{"formula": "AuCu3-type YTl3", "xc": "r2SCAN", "lattice constant a [Å]": 4.733, "experiment": "a = 4.68 Å (diffraction)"}